Computed values

Within PET-MAD-S 1.6 (machine-learned potential), InSc₆N₇ (space group R3̄m, No. 166) (+1.5% (0001) biaxial strain) is found to have a volume per atom of 11.7 Å³ per atom.

Within HSE06@PBE, tetragonal zirconium(IV) oxide (+2.4% (001) biaxial strain) is found to have a calculated minimum direct band gap of 5.704 eV. In experiments on ZrO2 (tetragonal, P42/nmc), the smallest direct gap is 5.87 eV (film, nanostructure, 5 nm layers in Al2O3 nanolaminate, Al2O3 absorption subtracted, optical transmission and reflection).

Cs6Cl5Br (space group Cmmm) was studied in HSE06, where its calculated energy band gap equals 6.18 eV.

Within GFN1-xTB (tight binding), WSSe (space group P6̄m2, No. 187) (remark: without LO-TO splitting) is found to have an ω_max(Γ) of 439 1/cm. Measurements on WSSe (P3m1) find a highest zone-centre phonon of 422 cm⁻¹ (film, 1 layer, 10 K, Raman).

FeSn2 (space group Fmmm) (+1% uniaxial strain along [001]) was studied in PBE, where its volume per atom equals 19.2 Å³ per atom. As measured, unstrained FeSn2 (I4/mcm) has a volume of 18.92 Å³/atom (295 K, diffraction).

Within r2SCAN, TiAl₂SrO₆ (space group I4̄2m, No. 121) is found to have a volume per atom of 9.9 Å³ per atom.

Within MACE-MPA-0 (machine-learned potential), molybdenum diboride (MoB₂) (space group P6₃/mmc, No. 194) (remark: without LO-TO splitting) is found to have an ω_max(Γ) of 837 1/cm.

wurtzite GaN (space group P63mc) was studied in GFN1-xTB (tight binding), where its volume per atom equals 13.0 Å³ per atom. Measurements on it find a volume of 11.52 Å³/atom (diffraction).